DFT results

compound	space group	case	measured	method	remark	highest phonon wavenumber at q = 0 (without LO–TO splitting) [cm-1]
Pb3GeSe4	P4/mmm	-	-	HSE06	without LO-TO splitting	163
AuRhTe2	R-3m	-	-	PBEsol	without LO-TO splitting	234
stannite AZTS	-	+1% biaxial strain in the (001) plane	-	PBEsol	without LO-TO splitting	324
AuGeAs2	C2/m	+1.5% biaxial strain in the (010) plane	-	HSE06	without LO-TO splitting	267
tetragonal CaMgGa3	I-4m2	on the lattice of CaZnGa3	-	r²SCAN	without LO-TO splitting	296
hexagonal RbY2InS4	P-6m2	+2% biaxial strain in the (11-20) plane	-	PBEsol	without LO-TO splitting	302
monoclinic ZrTeS4	P2/m	+3.6% shear strain between [100] and [010]	-	PET-OMat-S+D3(BJ) (machine-learned potential)	without LO-TO splitting	312
cubic La3SnO	Pm-3m	-0.8% biaxial strain in the (001) plane	-	LDA	without LO-TO splitting	393
tetragonal Hf3VCN2	I4mm	-	-	PBEsol	without LO-TO splitting	666
K2NaInI4	P2/m	-	-	PET-OMAD-S (machine-learned potential)	without LO-TO splitting	130
1T-tantalum disulphide	-	-	TaS2 (2H, P63/mmc): highest zone-centre phonon 404 cm⁻¹ (single crystal, 300 K, Raman spectroscopy)	vdW-DF-cx	without LO-TO splitting	373
LiSc2TaO6	R3	-	-	MACE-MPA-0 (machine-learned potential)	without LO-TO splitting	728